How well do first-principles methods describe trigonal Te?

Transverse speed of sound: calculated: DFT (r2SCAN) 1.397 km/s; PET-MAD-S 1.6 (machine-learned potential) 1.19 km/s; PET-OMat-S (machine-learned potential) 1.393 km/s; DFT-LDA 1.95 km/s; DFT (PBEsol) 1.886 km/s; PET-OMat-S+D3(BJ) (machine-learned potential) 1.443 km/s; revPBE+D3(BJ) 2.045 km/s; PBE+D3 1.893 km/s; PBE+D3(BJ) 1.936 km/s; AM05 1.798 km/s; DFT (PBE) 1.596 km/s | lab: 1.41 km/s (polycrystal, 98% dense, ultrasonic pulse-echo)
Lattice constant c: calculated: r2SCAN+D3(BJ) 5.939 Å; rev-vdW-DF2 6.006 Å; PBE+D3(BJ) 5.972 Å; DFT-LDA 5.935 Å; DFT (r2SCAN) 5.905 Å; DFT (PBEsol) 5.953 Å; DFT (PBE) 5.954 Å | lab: 5.929 Å (trigonal, 300 K); 5.926 Å (α (γSe type), 298 K); 5.88 Å (A8)
Volume: calculated: r2SCAN+D3(BJ)-ATM 34.69 Å³/atom; AM05 32.34 Å³/atom; r2SCAN+D4 34.59 Å³/atom; DFT (r2SCAN) 36.13 Å³/atom; PBE+D3 33.15 Å³/atom; DFT (PBE) 34.9 Å³/atom; PET-OMat-S+D3(BJ) (machine-learned potential) 32.74 Å³/atom; SevenNet-l3i5 (machine-learned potential) 35.35 Å³/atom; rVV10 35.25 Å³/atom; PBE+rVV10L 33.42 Å³/atom; r2SCAN+rVV10 34.31 Å³/atom; PBEsol+D3(BJ) 29.98 Å³/atom; DFT-LDA 31.46 Å³/atom; DFT (PBEsol) 32.03 Å³/atom | lab: 34.00 Å³/atom (diffraction); 33.99 Å³/atom (diffraction); 33.94 Å³/atom (diffraction)
Density: calculated: DFT (r2SCAN) 5.817 g/cm³; DFT-LDA 6.736 g/cm³; PBE+D3(BJ) 6.609 g/cm³; DFT (PBEsol) 6.616 g/cm³; DFT (PBE) 6.053 g/cm³; r2SCAN+D3(BJ) 6.19 g/cm³ | lab: 6.2 g/cm³ (trigonal); 6.25 g/cm³ (hexagonal-rhombohedral); 6.24 g/cm³ (hexagonal-rhombohedral, 293 K)
Longitudinal speed of sound: calculated: AM05 3.019 km/s; PET-OMat-S (machine-learned potential) 2.567 km/s; revPBE+D3(BJ) 3.412 km/s; PET-OMat-S+D3(BJ) (machine-learned potential) 2.846 km/s; PBE+D3 3.164 km/s; DFT (r2SCAN) 2.321 km/s; DFT (PBE) 2.589 km/s; PET-MAD-S 1.6 (machine-learned potential) 2.227 km/s; DFT-LDA 3.334 km/s; DFT (PBEsol) 3.206 km/s; PBE+D3(BJ) 3.286 km/s | lab: 2610 m/s, or 2.61 km/s (hexagonal, 293 K)
C13: calculated: revPBE+D3(BJ) 35.56 GPa; PET-OMat-S+D3(BJ) (machine-learned potential) 36.82 GPa; DFT-LDA 35.77 GPa; DFT (PBEsol) 33.77 GPa; DFT (r2SCAN) 16.8 GPa; PBE+D3(BJ) 33.59 GPa; PBE+D3 27.58 GPa; PET-OMat-S (machine-learned potential) 20.52 GPa; AM05 25.32 GPa; PET-MAD-S 1.6 (machine-learned potential) 17.69 GPa; DFT (PBE) 19.92 GPa | lab: 25 GPa (single crystal, 295 K, sound velocity); 25.7 GPa (single crystal); 24.9 GPa (trigonal, single crystal, constant electric field)
Highest zone-center phonon (calculated without LO-TO splitting): calculated: PBE+rVV10L 125.9 cm⁻¹; DFT-LDA 124.6 cm⁻¹; PBEsol+D3(BJ) 127.9 cm⁻¹; PBEsol+D3 128.2 cm⁻¹; DFT (PBEsol) 125.6 cm⁻¹; PET-MAD-S 1.6 (machine-learned potential) 136.6 cm⁻¹; r2SCAN+D3(BJ)-ATM 140 cm⁻¹; rev-vdW-DF2 122 cm⁻¹; AM05 129.8 cm⁻¹; DFT (r2SCAN) 142.2 cm⁻¹; r2SCAN+rVV10 136.9 cm⁻¹; SevenNet-l3i5 (machine-learned potential) 101.3 cm⁻¹; DFT (PBE) 129.4 cm⁻¹; rVV10 123 cm⁻¹ | lab: 140 cm⁻¹ (trigonal, 300 K, Raman scattering); 141.2 cm⁻¹ (powder, Raman)
Bulk modulus: calculated: DFT-LDA 39.89 GPa; DFT (PBEsol) 36.61 GPa; DFT (PBE) 20.83 GPa; PET-MAD-S 1.6 (machine-learned potential) 17.83 GPa; revPBE+D3(BJ) 40.68 GPa; PET-OMat-S+D3(BJ) (machine-learned potential) 34.45 GPa; PBE+D3 30.91 GPa; AM05 30.55 GPa; PBE+D3(BJ) 36.35 GPa; PET-OMat-S (machine-learned potential) 24.11 GPa; DFT (r2SCAN) 16.37 GPa | lab: 23 GPa (measurement temperature between 1 and 300 K); 23.02 GPa (hexagonal)
Band gap: calculated: GW (G₀W₀@PBEsol) 0.44 eV; GW (G₀W₀@LDA) 0.43 eV; revPBE+D3(BJ) 0.00 eV; DFT (PBEsol) 0.00 eV; DFT (PBE) 0.17 eV; revPBE 0.23 eV; RPBE 0.21 eV; hybrid DFT (HSE06) 0.61 eV; vdW-DF 0.29 eV; GW (G₀W₀@PBE) 0.42 eV; DFT (r2SCAN) 0.50 eV; r2SCAN+D3(BJ)-ATM 0.42 eV; PBE+D3(BJ) 0.00 eV; DFT-LDA 0.00 eV | lab: 0.34 eV (bulk)
Lattice constant a: calculated: PBE+D3(BJ) 4.311 Å; DFT-LDA 4.285 Å; r2SCAN+D3(BJ) 4.465 Å; rev-vdW-DF2 4.395 Å; DFT (PBEsol) 4.314 Å; DFT (r2SCAN) 4.62 Å; DFT (PBE) 4.505 Å | lab: 4.45 Å (hex); 4.456 Å (A8, 298 K); 4.457 Å (hexagonal); 4.457 Å (hexagonal (A8), 293 K)